Simulation summary

Crystal; Symmetry; Case; Method; Remark; Result; lab value
dwornikite (NiSO4·H2O); -; -; revPBE; -; average volume per atom 10.4 A^3/atom; volume 9.50 Å³/atom (193 K, diffraction)
YAP (yttrium orthoaluminate); -; -; r²SCAN+D3; -; computed Eg^dir 6.28 eV; -
LaSbS2Br2; P21/c; -; GGA-PBE; -; "a-axis lattice constant 8.775 angstrom; b lattice parameter 9.388 angstrom; cell length c 18.347 angstrom; unit-cell angle β 103.49 degrees"; -
BiTeCl (bismuth telluride chloride); P63mc, no. 186; -; r²SCAN+rVV10; -; heat of formation -0.72 eV per atom; formation enthalpy -165.2 kJ/mol, or -0.5709 eV/atom (298 K, from decomposition vapour pressure data)
2H-zinc sulphide; -; -; GGA-PBEsol; -; average volume per atom 19.3 A^3/atom; volume 19.81 Å³/atom (diffraction)
Ca2Ge (dicalcium germanide); Pnma, no. 62; -; GGA-PBE; -; computed band gap 0.31 eV; -
B9BaLiO15; R-3c, no. 167; -; rev-vdW-DF2; -; heat of formation -2.63 eV per atom; -
C2NiY; Amm2, no. 38; -; HSEsol; -; average volume per atom 11.7 A^3/atom; -
EuSe2 (europium diselenide); I4/mcm, no. 140; -; GGA-PBE; -; heat of formation -1.36 eV per atom; -
Dy4GaS9Sb; Aea2, no. 41; at the r2SCAN geometry; CAM-B3LYP; 4f levels left out; computed band gap 5.92 eV; band gap 2.58 eV (orthorhombic)
CdCl2-type cobalt(II) chloride; R-3m, no. 166; -; GGA-PBE; of the electrons alone, at long wavelengths; "real part of the refractive index 2.34; birefringence δ 1.03"; refractive index 1.51 (at 630 nm)
FeB-type PtY; Pnma, no. 62; -; DFT-LDA; -; average volume per atom 20.9 A^3/atom; -
NaCl-type barium monoxide; -; -; GGA-PBE; without LO-TO splitting; maximum zone-center phonon frequency (no LO-TO splitting) 71 1/cm; highest zone-centre phonon 146 cm⁻¹ (infrared TO mode)
CrF3 (chromium trifluoride); R-3c, no. 167; -; GGA-PBEsol; -; heat of formation -2.61 eV per atom; formation enthalpy -1173 kJ/mol (298 K)
Ba2EuO6Sb; Fm-3m, no. 225; -; r²SCAN+D3; -; m_spin(Eu) 5.89 Bohr magnetons; -
B20 cobalt monosilicide; -; -; vdW-DF-cx; -; heat of formation -0.66 eV per atom; formation enthalpy -24 kcal/mol (FeSi type)
antifluorite beryllium carbide; -; -; r²SCAN; -; a-axis lattice constant 4.324 angstrom; a = 4.33 Å (CaF2 type)
NaB3O5 (sodium triborate); P21/c, no. 14; -; HSEsol; -; computed band gap 7.07 eV; -
TlPbI3; Cmcm; -; GGA-PBE; -; "a-axis lattice constant 4.694 angstrom; b lattice parameter 15.489 angstrom; cell length c 11.996 angstrom"; a = 4.622, b = 14.871, c = 11.814 Å (295 K, powder X-ray diffraction, on the paper's own axes)
AlO(OH) (aluminium oxyhydroxide); Pmn21, no. 31; -; vdW-DF3-opt2; -; "rigidity modulus μ of the isotropic aggregate 144 GPa; polycrystalline elastic modulus E 336 GPa; ν_iso 0.171; C11 410 GPa; C12 72.3 GPa; C13 93.5 GPa"; shear modulus 145.2 GPa (single crystal, Brillouin scattering)
LBO (LiB3O5); Pna21; -; HSE06+D3; -; heat of formation -2.54 eV per atom; formation enthalpy -1113.7 kcal/mol for Li2B6O10 (polycrystal, 298 K, solution calorimetry)
LaCuOS (lanthanum copper oxysulfide); P4/nmm, no. 129; -; r²SCAN; -; heat of formation -2.27 eV per atom; -
FeAl; Pm-3m; -; r²SCAN0; -; average volume per atom 13.5 A^3/atom; volume 12.32 Å³/atom (diffraction)
brucite magnesium dihydroxide; P-3m1, no. 164; -; SCAN; -; "rigidity modulus μ of the isotropic aggregate 46.5 GPa; polycrystalline elastic modulus E 110 GPa; ν_iso 0.183; C11 179 GPa; C12 48.8 GPa; C13 14.7 GPa"; shear modulus 35.8 GPa (Brillouin elastic constants), C11 156.7 GPa (brucite, trigonal, single crystal, 300 K, Brillouin scattering), C12 44.4 GPa (brucite (CdI2-type, trigonal), single crystal, 300 K, Brillouin spectroscopy), C13 12 GPa (brucite, trigonal, single crystal, 300 K, Brillouin scattering)
Mn7SiO12; I41/acd; -; rVV10; -; total magnetic moment per atom 0.00 μB per atom; -
cubic strontium fluoride; -; -; B3LYP; -; εs 7.1; static permittivity 6.5 (300 K, 500 Hz to 100 GHz)
CaFe4Sb12; Im-3; -; optB86b-vdW; -; a-axis lattice constant 9.142 angstrom; a = 9.162 Å (filled skutterudite)
SbF3 (antimony(III) fluoride); Ama2, no. 40; -; DFT-LDA; -; heat of formation -2.50 eV per atom; formation enthalpy -915.5 kJ/mol (orthorhombic, 298 K)
Hf5Sn3; P63/mcm, no. 193; -; GGA-PBE; -; average volume per atom 22.1 A^3/atom; volume 22.19 Å³/atom (diffraction)
MgBr2 (magnesium bromide); P-3m1, no. 164; -; HSE; -; average volume per atom 30.9 A^3/atom; -
spinel cadmium ferrite; Fd-3m, no. 227; -; optB88-vdW; -; average volume per atom 11.9 A^3/atom; -
KSi2P3; C2/c; -; HSE; -; computed Eg^dir 1.78 eV; -